First-principles data

Compound  Space group  Case  Theory  Calculated E$_{gap}$ [eV]  observed
tetragonal Ti$_2$LaNaO$_6$  I$\bar{4}$2m, No. 121  ε$_{biax}$ = +2.4% in the (001) plane  HSE06  3.4  -
orthorhombic TiBaO$_3$  -  -  GW (G0W0 from LDA)  3.8  TiBaO3 (perovskite, P4mm): band gap = 3.3 eV (approximate)
monoclinic ordered GeS$_{0.5}$Se$_{0.5}$  Pm, No. 6  -  HSE06@PBE  1.6  GeS0.5Se0.5 (alloy, Pnma): band gap = 1.28 eV (optical absorption)
PbZrO3  I4/m  on the lattice of PbTiO3  PBE  2.0  -
Sr2HfSiO6  Fm-3m  -  WC  4.3  -
cubic K$_2$SeBr$_6$  Fm$\bar{3}$m, No. 225  +2% axial strain in the [110] direction  PBEsol+D3(BJ)  1.1  -
ThCr2B6  Immm  -3% uniaxial strain along [001], other dimensions held  r²SCAN  0.0  -
tetragonal SnCdCu$_2$Se$_4$  I$\bar{4}$2m, No. 121  at the lattice parameters of Cu$_2$ZnSnSe$_4$  mBJ  0.4  unstrained SnCdCu2Se4 (I-42m): band gap = 0.98 eV
YbMn2Sb2  P-3m1  -  WC  0.0  band gap = 0.4 eV (single crystal, thermal activation of resistance)
cubic perovskite Rh$_3$YB  -  -  SCAN  0.0  band gap = 0 eV (a metal, no gap)
WMoS4  P-3m1  -  HSE06  1.3  WMoS4 (alloy, P63/mmc): band gap = 1.4 eV (photoluminescence at ambient conditions)
rhombohedral InZnScO$_4$  R3m, No. 160  +2.25% biaxial (11$\bar{2}$0) strain at constant perpendicular cell length  PBEsol  1.6  -